DFT results

In experiments on FeSi2 (P4/mmm), the volume is 12.47 Å³/atom (diffraction). With PBEsol, we obtain for FeSi2 (space group #225) a V/N of 12.7 Å^3/atom.

With r2SCAN+D3(BJ), we obtain for 2H-YCuO2 (11-20) (space group #194) (7.0 Å thick layer) an ionization potential (IP) of 4.08 eV.

Calculations on MgHfPt2Sb2 (space group I-42d) with HISS yield a calculated band gap of 0.36 eV.

With r²SCAN, we obtain for LaNi2Ga (11-20) (space group #166) (12.4 Å thick layer) a surface energy γ of 1.35 J/m^2.

Calculations on Sc5RhPd4 (101) (space group #123) (12.8 Å thick layer) with r²SCAN yield a surface energy γ of 1.74 J/m^2.

Calculations on YAgSi (100) (space group #62) (14.1 Å thick layer) with HSE06 yield a density of states N(E) averaged over approximately E_F ± 0.2 eV of 0.216 states/eV per atom.

Calculations on Mn substituting for Pt in B20 PtAl (space group P213) (3.12% Mn) with PBEsol yield a length of lattice vector a of 4.869 Å, a mean distance between the dopant and its 7 nearest neighbours of 2.659 Å and a volumetric strain based on volume per atom of 0.049 %.

Calculations on Sc6O5 (space group #12) with PBEsol yield a density of states N(E) averaged over approximately E_F ± 0.4 eV of 0.459 states/eV per atom, an isotropic shear modulus μ (Hill approximation) of 93.27 GPa, a Young's modulus (Voigt–Reuss–Hill average) of 235.8 GPa, a Hill-averaged Poisson ratio of 0.264, an isotropic aggregate V_P of 8.075 km s⁻¹ and a v_t (polycrystal) of 4.570 km s⁻¹.

Calculations on BaRuV2O8 (10-10) (space group #164) (9.5 Å thick layer) with r²SCAN yield an avg. NN distance r_NN of 1.775 Å, a film thickness t from the outermost nuclear positions of 7.685 Å and a shortest interatomic distance of 1.626 Å.

Calculations on Br substituting for S (next to 1 Hf) in Ba2HfOS3 (space group Immm) (1 in 15) with PBEsol yield a substitutional energy of 0.14 eV.

With PET-MAD-S 1.6+D3(BJ) (machine-learned potential), we obtain for a neutral S interstitial (S_i) in HfSSe (space group #156) (45-atom cell, chemical potentials of the pure elements) an energy of formation of 1.01 eV.

With M05, we obtain for Cu2Zn3HgB2Se8 (space group C2) a calculated band gap of 2.73 eV.

Calculations on SnGeTe3 (010) (space group #46) (12.6 Å thick layer) with HSE12 (remark: doubtful) yield a density of states N(E) averaged over approximately E_F ± 0.2 eV of 0.213 states/eV per atom.

With HSE06, we obtain for AgZn2AlSe4 (space group #121) an E_f of -0.81 eV per atom.

Calculations on ScIr2Co (space group #12) with PBEsol yield a density of states N(E) averaged over approximately E_F ± 0.4 eV of 1.172 states/eV per atom, a degree of spin polarisation around E_F of -17.91 %, an isotropic shear modulus μ (Hill approximation) of 110.6 GPa, a Young's modulus (Voigt–Reuss–Hill average) of 286.9 GPa, a max. atomic spin moment m_s of 0.533 Bohr magnetons and a Hill-averaged Poisson ratio of 0.297.

With r2SCAN+rVV10, we obtain for HfZr2Pd (space group P4/mmm) a density of states N(E) averaged over approximately E_F ± 0.4 eV of 0.889 states/eV per atom.

Calculations on BaMgAuZn (11-20) (space group #160) (7.0 Å thick layer) with HSE06 yield a vacuum work function of 2.92 eV.

Calculations on Ta3W (space group #123) with PET-MAD-S 1.6 (machine-learned potential) yield a V/N of 17.4 Å^3/atom.

With revPBE0, we obtain for SrBi2O4 (space group #166) a calculated widest DOS gap near the Fermi level E_F of 3.971 eV and a calculated energy separation between the highest filled and lowest empty states of 3.971 eV.

With PBEsol, we obtain for a neutral vacancy on the Ca sublattice (VCa) in CaZn4Ge3 (space group #123) (32-atom supercell) a density of states N(E) averaged over approximately E_F ± 0.4 eV of 0.236 states/eV per atom.

With HSE06, we obtain for a neutral vacancy on the La sublattice (VLa) in LiLaGe2 (space group #62) (32-atom cell, chemical potentials of the pure elements) (remark: doubtful: it includes the strain energy of another functional's geometry) an energy of formation of 3.85 eV.

With PBEsol, we obtain for neutral H in an interstitial position (H_i) in Ba2Bi2S5 (space group #12) (36-atom cell, chemical potentials of the pure elements) an energy of formation of 0.94 eV.

Calculations on the (101) surface of NbIr (space group P4/mmm) (4.6 Å film) with PBEsol (remark: doubtful: the cells may differ in a second way, such as a distortion that only some of them made, so their differences needn't come from the stated change) yield a vacuum work function of 4.41 eV.

With mBEEF, we obtain for a neutral S interstitial (S_i) in Li2US3 (space group #12) (36-atom supercell) a total spin magnetic moment of the cell of 10 Bohr magnetons and a max. atomic spin moment m_s of 1.909 Bohr magnetons.